Calculated properties

HSE06 gives CdZnSeTe (space group P3m1) (+3% biaxial strain in the (10-10) plane) a calculated VBM–CBM gap of 1.23 eV.
GGA-PBE gives HfTi4N5 (space group I4/m, No. 87) (uniaxially strained by +1% along [001]) a calculated VBM–CBM gap of 0.00 eV.
PBE+rVV10L gives HfZr2N3 (space group P-3m1) a calculated VBM–CBM gap of 0.00 eV.
optB86b-vdW predicts that TlInV2O6 (space group R-3, No. 148) (R-3 atomic arrangement with 0% mixed pairs) has a calculated VBM–CBM gap of 1.38 eV.
HSE06 gives perovskite KTaO3 a calculated VBM–CBM gap of 3.09 eV. As measured, KTaO3 (Pm-3m) has a band gap of 3.65 eV (perovskite, cubic, 77 K, second of two analyses, Faraday effect).
HSE06@PBE predicts that orthorhombic Ca2Si (uniaxially strained by -2% along [010]) has a calculated VBM–CBM gap of 0.83 eV. When unstrained Ca2Si (Pnma) is measured, the band gap is 0.9 eV (298 K).
GGA-PBE gives Hf2PtNiGe2 (space group P-4m2, No. 115) ((001) in-plane biaxial strain of -1%) a calculated VBM–CBM gap of 0.18 eV.
WC predicts that SnSSe (space group P-3m1, No. 164) ((0001) in-plane biaxial strain of +0.5%) has a calculated VBM–CBM gap of 0.61 eV. As measured, SnSSe (alloy, P-3m1) has a band gap of 1.59 eV (nanostructure, diffuse reflectance).
B3LYP predicts that GaB7N8 (space group Imm2) (at 0.5 GPa) has a calculated VBM–CBM gap of 2.80 eV.
HSE06@PBE predicts that CsAu3AsCl (space group P3m1, No. 156) has a calculated VBM–CBM gap of 1.07 eV.
GGA-PBEsol gives W3GeSi5 (space group Fmm2, No. 42) (under 16 GPa pressure) a calculated VBM–CBM gap of 0.00 eV.
GW (G0W0@PBE) predicts that K3Li3PAs (space group R3m, No. 160) has a calculated VBM–CBM gap of 1.78 eV.
PBE0@PBE gives Ga3LuO6 (space group R3, No. 146) a calculated VBM–CBM gap of 5.11 eV.
AM05 gives alpha-cristobalite SiO2 (space group P41212) a calculated VBM–CBM gap of 5.70 eV. In experiments on SiO2 (amorphous, fused silica), the band gap is 9.0 eV (298 K).
HSE06@PBE gives MgNb2O6 (space group P21/c, No. 14) a calculated VBM–CBM gap of 5.18 eV. Measurements on MgNb2O6 (Pbcn) find an optical gap of 4.2 eV (single crystal, 15 K, optical absorption edge).
HSE06 gives an isolated sheet of ZnH2O2 a calculated VBM–CBM gap of 3.87 eV.